First-principles data

Crystal & Space group & System & measured & Theory & Remark & Result \\
\hline
GeSSnTe & P4/mmm & at 6 GPa & - & r2SCAN & - & a 4.114 Å; c-axis length 5.667 Å; mass density 6.077 g/cm3; average nearest-neighbor distance ⟨d$_{NN}$⟩ 2.833 Å; shortest Sn–X distance (X in the first shell) 2.833 Å; longest center-to-vertex distance in the Sn coordination polyhedron 2.909 Å \\
titanium palladium germanide TiPdGe & Pnma & at 5 GPa & TiPdGe (Pnma): a = 6.371, b = 3.857, c = 7.537 Å (X-ray diffraction, on the paper's own axes) & r2SCAN & - & a 6.325 Å; length of lattice vector b 3.811 Å; c-axis length 7.497 Å; mass density 8.340 g/cm3; average nearest-neighbor distance ⟨d$_{NN}$⟩ 2.500 Å; shortest Ge–X distance (X in the first shell) 2.437 Å \\
Si4AsN3O2 & P1 & P1 order with 54% unlike pairs & - & HSE06 & - & a 5.164 Å; length of lattice vector b 5.178 Å; c-axis length 5.611 Å; mass density 3.224 g/cm3; average nearest-neighbor distance ⟨d$_{NN}$⟩ 1.729 Å \\
gold silver germanide Au$_4$Ag$_4$Ge & I4/mmm & - & - & r2SCAN & - & a 8.886 Å; c-axis length 3.976 Å; mass density 13.67 g/cm3; average nearest-neighbor distance ⟨d$_{NN}$⟩ 2.876 Å \\
Co$_3$Al$_4$ intermetallic & I4/mmm & - & - & PBEsol & - & a 2.991 Å; c-axis length 19.29 Å; mass density 5.478 g/cm3; average nearest-neighbor distance ⟨d$_{NN}$⟩ 2.421 Å; shortest Co–X distance (X in the first shell) 2.370 Å; longest center-to-vertex distance in the Co coordination polyhedron 2.991 Å \\
Mo$_2$NiPt intermetallic & Pmm2 & at 6 GPa & - & r2SCAN & - & a 2.669 Å; length of lattice vector b 4.326 Å; c-axis length 4.795 Å; mass density 13.37 g/cm3; average nearest-neighbor distance ⟨d$_{NN}$⟩ 2.656 Å; shortest Mo–X distance (X in the first shell) 2.661 Å \\
C$_5$H$_{14}$ClN$_3$ & P2$_1$/c & at 4 GPa & C5H14ClN3 (P21/c): a = 6.969 Å (120 K, X-ray diffraction, on the paper's own axes) & HSE06+D3 & - & a 6.641 Å; length of lattice vector b 11.86 Å; c-axis length 9.497 Å; mass density 1.520 g/cm3; average nearest-neighbor distance ⟨d$_{NN}$⟩ 1.153 Å; shortest Cl–X distance (X in the first shell) 2.073 Å \\
AuGeInS$_2$Se$_2$ & C2 & - & - & HSE06 & - & a 7.897 Å; length of lattice vector b 10.90 Å; c-axis length 5.594 Å; mass density 5.800 g/cm3; average nearest-neighbor distance ⟨d$_{NN}$⟩ 2.352 Å; β (conventional cell) 133.8 degrees \\
tetragonal CHN & I4mm & at 1.5 GPa & CHN (phase I (tetragonal, high-temperature), I4mm) at ambient pressure: a = 4.63, c = 4.34 Å (diffraction) & HSE06+D3 & - & a 4.108 Å; c-axis length 4.203 Å; mass density 1.265 g/cm3; average nearest-neighbor distance ⟨d$_{NN}$⟩ 1.105 Å; shortest C–X distance (X in the first shell) 1.083 Å; longest center-to-vertex distance in the C coordination polyhedron 1.149 Å \\
Mg$_2$ZnAl intermetallic & P6$_3$/mmc & - & - & r2SCAN & - & a 4.451 Å; c-axis length 8.813 Å; mass density 3.097 g/cm3; average nearest-neighbor distance ⟨d$_{NN}$⟩ 2.746 Å; shortest Zn–X distance (X any atom) 2.570 Å \\
AgCu3Au3In & P-6m2 & at 9 GPa & - & r2SCAN & - & a 5.618 Å; c-axis length 4.402 Å; mass density 13.86 g/cm3; average nearest-neighbor distance ⟨d$_{NN}$⟩ 2.728 Å; shortest Au–X distance (X in the first shell) 2.723 Å; longest center-to-vertex distance in the Au coordination polyhedron 2.884 Å \\
ZrNbSi2Bi2 & P4mm & -1.2% uniaxial strain along [001] & - & r2SCAN & - & a 3.783 Å; c-axis length 8.575 Å; mass density 8.909 g/cm3; average nearest-neighbor distance ⟨d$_{NN}$⟩ 2.795 Å; shortest Si–X distance (X in the first shell) 2.675 Å; longest center-to-vertex distance in the Si coordination polyhedron 2.802 Å \\
Ni4Ru3Al & Pmmm & -0.75% biaxial strain in the (001) plane & - & r2SCAN & - & a 3.610 Å; length of lattice vector b 3.611 Å; c-axis length 7.326 Å; mass density 9.822 g/cm3; average nearest-neighbor distance ⟨d$_{NN}$⟩ 2.553 Å; shortest Al–X distance (X in the first shell) 2.553 Å \\
Cu$_2$Se$_3$Si & P2$_1$/c & -0.75% biaxial strain in the (001) plane & unstrained Cu2Se3Si (β, monoclinic, Cc): density 5.237 g/cm³ (X-ray density) & PBEsol & - & a 6.290 Å; length of lattice vector b 6.374 Å; c-axis length 13.43 Å; mass density 5.444 g/cm3; average nearest-neighbor distance ⟨d$_{NN}$⟩ 2.326 Å; shortest Si–X distance (X in the first shell) 2.256 Å \\
plutonium(III) oxysulfide & P$\bar{3}$m1 & - & a = 3.927, c = 6.768 Å (A-type rare earth oxide), density 9.95 g/cm³ (X-ray) & PBEsol & - & a 3.811 Å; c-axis length 6.544 Å; mass density 11.14 g/cm3; average nearest-neighbor distance ⟨d$_{NN}$⟩ 2.400 Å \\
Ru$_3$CoCu$_6$Al$_2$ intermetallic & Cm & +3% uniaxial strain along [010] & - & PBEsol & - & a 13.44 Å; length of lattice vector b 4.086 Å; c-axis length 5.978 Å; mass density 8.985 g/cm3; average nearest-neighbor distance ⟨d$_{NN}$⟩ 2.457 Å; shortest Cu–X distance (X in the first shell) 2.410 Å \\
Ge$_2$SSeSn$_2$Te$_2$ & Pm & at 3 GPa & - & HSE06 & - & a 7.119 Å; length of lattice vector b 4.110 Å; c-axis length 7.317 Å; mass density 6.142 g/cm3; average nearest-neighbor distance ⟨d$_{NN}$⟩ 2.767 Å; shortest Se–X distance (X in the first shell) 2.819 Å \\
AlAs$_3$Ga$_5$N$_3$ & P3m1 & -1.2% biaxial strain in the (0001) plane & - & r2SCAN & - & a 3.526 Å; c-axis length 18.09 Å; mass density 5.477 g/cm3; average nearest-neighbor distance ⟨d$_{NN}$⟩ 2.085 Å; shortest N–X distance (X in the first shell) 1.954 Å; longest center-to-vertex distance in the N coordination polyhedron 2.103 Å \\
silver thioaluminate & Fdd2 & - & AgAlS2 (chalcopyrite, I-42d): density 3.94 g/cm³ & PBEsol & - & a 7.958 Å; length of lattice vector b 7.959 Å; c-axis length 10.44 Å; mass density 3.995 g/cm3; average nearest-neighbor distance ⟨d$_{NN}$⟩ 2.324 Å \\
C$_5$Ge$_6$Si$_5$ & Cm & at 4 GPa & - & PBEsol & - & a 13.55 Å; length of lattice vector b 3.058 Å; c-axis length 12.58 Å; mass density 4.704 g/cm3; average nearest-neighbor distance ⟨d$_{NN}$⟩ 1.929 Å; shortest Si–X distance (X in the first shell) 1.847 Å \\
HfTi$_3$Co$_2$Au$_2$ intermetallic & Cm & at 15 GPa & - & r2SCAN & - & a 10.63 Å; length of lattice vector b 8.445 Å; c-axis length 5.860 Å; mass density 11.91 g/cm3; average nearest-neighbor distance ⟨d$_{NN}$⟩ 2.425 Å; shortest Au–X distance (X in the first shell) 2.595 Å \\
C$_4$H$_{12}$Br$_4$CuN$_2$ & C2/c & - & - & HSE06+D3 & - & a 11.14 Å; length of lattice vector b 6.846 Å; c-axis length 15.79 Å; mass density 2.735 g/cm3; average nearest-neighbor distance ⟨d$_{NN}$⟩ 1.358 Å; β (conventional cell) 108.2 degrees \\
Hf$_4$NbS$_8$Te$_2$ & P3m1 & +1% uniaxial strain along [11-20] & - & r2SCAN+rVV10 & - & a 3.641 Å; c-axis length 30.48 Å; mass density 6.220 g/cm3; average nearest-neighbor distance ⟨d$_{NN}$⟩ 2.571 Å; shortest Te–X distance (X in the first shell) 2.822 Å; longest center-to-vertex distance in the Te coordination polyhedron 2.869 Å \\
indium gallium aluminum phosphide In$_2$GaAlP$_4$ & R3m & -1.6% biaxial strain in the (0001) plane & - & r2SCAN & - & a 3.949 Å; c-axis length 39.87 Å; mass density 4.165 g/cm3; average nearest-neighbor distance ⟨d$_{NN}$⟩ 2.413 Å; shortest Al–X distance (X in the first shell) 2.351 Å; longest center-to-vertex distance in the Al coordination polyhedron 2.399 Å \\
lanthanum monobismuthide & P4/mmm & at 6 GPa & - & r2SCAN & - & a 4.167 Å; c-axis length 3.409 Å; mass density 9.760 g/cm3; average nearest-neighbor distance ⟨d$_{NN}$⟩ 3.404 Å; shortest Bi–X distance (X in the first shell) 3.404 Å; longest center-to-vertex distance in the Bi coordination polyhedron 3.409 Å \\
CoAu$_5$In$_2$Bi$_2$ intermetallic & P3m1 & at 0.5 GPa & - & r2SCAN & - & a 4.482 Å; c-axis length 12.50 Å; mass density 12.91 g/cm3; average nearest-neighbor distance ⟨d$_{NN}$⟩ 2.747 Å; shortest Au–X distance (X in the first shell) 2.730 Å; longest center-to-vertex distance in the Au coordination polyhedron 3.515 Å \\
ordered Mg$_{0.5}$Zn$_{0.5}$O & Cm & -1.6% biaxial strain in the (001) plane & - & r2SCAN & - & a 11.56 Å; length of lattice vector b 3.212 Å; c-axis length 7.730 Å; mass density 4.339 g/cm3; average nearest-neighbor distance ⟨d$_{NN}$⟩ 1.956 Å; shortest Zn–X distance (X in the first shell) 1.959 Å \\
zirconium aluminum nitride Zr$_3$AlN & Cmcm & +0.8% biaxial strain in the (010) plane & Zr3AlN (Cmcm): a = 3.369, b = 11.498, c = 8.982 Å (single crystal, single-crystal X-ray diffraction, on the paper's own axes) & r2SCAN & - & a 3.399 Å; length of lattice vector b 11.47 Å; c-axis length 9.059 Å; mass density 5.916 g/cm3; average nearest-neighbor distance ⟨d$_{NN}$⟩ 2.403 Å; shortest N–X distance (X in the first shell) 2.268 Å \\
Cu$_2$MgSSe$_3$Si & Cm & -1.6% biaxial strain in the (001) plane & - & HSE06 & - & a 7.814 Å; length of lattice vector b 7.843 Å; c-axis length 6.725 Å; mass density 4.412 g/cm3; average nearest-neighbor distance ⟨d$_{NN}$⟩ 2.276 Å; shortest Cu–X distance (X in the first shell) 2.297 Å \\
Cu3AgPb2Te6 & P1 & - & - & r2SCAN & - & a 7.637 Å; length of lattice vector b 7.649 Å; c-axis length 7.723 Å; mass density 6.614 g/cm3; average nearest-neighbor distance ⟨d$_{NN}$⟩ 2.642 Å; shortest Te–X distance (X in the first shell) 2.547 Å \\
VPt7 & Fm-3m & at 8 GPa & - & r2SCAN & - & a 7.782 Å; mass density 19.96 g/cm3; average nearest-neighbor distance ⟨d$_{NN}$⟩ 2.752 Å; shortest V–X distance (X in the first shell) 2.752 Å; longest center-to-vertex distance in the V coordination polyhedron 2.752 Å; volume change -2.846 % \\
ZrAl3-type MnPd$_3$ & - & - & a = 3.87 Å (long-period Cu3Au-type superlattice, powder, neutron diffraction) & PBEsol & not the ground state & a 3.868 Å; c-axis length 15.38 Å; mass density 10.81 g/cm3; average nearest-neighbor distance ⟨d$_{NN}$⟩ 2.719 Å \\